Calculated properties

At the PET-OMat-S (machine-learned potential) level, AgAu$_5$P (P4/mmm) shows a bulk modulus of 111 GPa. At the r²SCAN level, TiNi$_4$Cu (F$\bar{4}$3m) (under 10 GPa) shows a reflectance at 589 nm of 63.99 %, a refractive index at 589 nm of 2.695, an extinction coefficient at 589 nm of 4.036, a refractive index at 193 nm of 0.857 and an extinction coefficient at 193 nm of 2.122. At the HSE level, BaCrO$_4$ (I4$_1$/a) (under 2.5 GPa) shows a volume of 15.2 Å³/atom. When BaCrO4 (Pnma) at ambient pressure is measured, the volume is 15.38 Å³/atom (diffraction). According to r²SCAN, MgIn$_2$Te$_4$ (I422) (under 4 GPa) has a lattice constant a of 7.752 Å, a lattice constant c of 6.909 Å, a density of 6.114 g/cm³, a mean distance to the nearest neighbour of 2.854 Å and a mean distance from the In site to its 4 nearest neighbours of 2.782 Å. Experiment gives MgIn2Te4 (β-Cu2HgI4 type, I-42m) at ambient pressure a density of 5.39 g/cm³. According to HISS, ordered GaAs$_{0.5}$Sb$_{0.5}$ (P3m1) has a volume of 25.3 Å³/atom. At the r²SCAN+D3(BJ) level, ZnGeO$_3$ (P2$_1$/m) shows a calculated band gap of 2.14 eV. According to PET-MAD-S 1.6 (machine-learned potential), Pd$_2$AlSi (P2$_1$/c) has a lowest optical phonon at the zone centre (negative if imaginary) of 101.8 cm⁻¹. According to MACE-MPA-0 (machine-learned potential), Sc$_4$Pd$_4$SnPb (P4/mbm) has a formation energy of -0.83 eV/atom. According to PBE+U, Ag$_2$Ni$_3$TaO$_8$ (R$\bar{3}$m) has a lattice constant a of 6.269 Å and a lattice constant c of 15.05 Å. According to vdW-DF, ordered Cd$_{0.6}$Zn$_{0.4}$Te$_{0.8}$Se$_{0.2}$ (Cm) has a hole mass (harmonic mean over directions) of 0.173 m_e. According to GW (G0W0 from r²SCAN), Ca$_3$V$_2$O$_8$ (C2/m) (ε_[010] = -1.5%, uniaxial) has a calculated band gap of 5.82 eV. Experimentally, unstrained Ca3V2O8 (R3c) has an optical gap of 3.5 eV (fundamental absorption boundary, optical absorption). According to SevenNet-l3i5+D3(BJ) (machine-learned potential), Zn3Pb2S4Se (I-4m2) (remark: without LO-TO splitting) has a highest zone-center phonon of 292 cm-1. According to r²SCAN, CsGeO$_6$Cl (P312) has an electron effective mass of 0.75 m_e. At the MACE-MPA-0 (machine-learned potential) level, V$_4$FeIr$_5$ (P4/mmm) shows a shear modulus (Hill average) of 117.0 GPa, a Young's modulus (Hill average) of 304.5 GPa, an elastic constant C11 of 458.6 GPa, an elastic constant C12 of 97.22 GPa, an elastic constant C13 of 194.6 GPa and an elastic constant C33 of 410.5 GPa. According to HSE, U2N3I3 (Pm) has a largest spin moment on one atom of 0.544 μB. At the r²SCAN level, Ba$_2$GaO$_3$Br (P4/nmm) shows a density of 5.935 g/cm³, a mean distance to the nearest neighbour of 2.355 Å, a lattice constant a of 4.034 Å, a lattice constant c of 16.24 Å and a mean distance from the Ga site to its 5 nearest neighbours of 2.014 Å.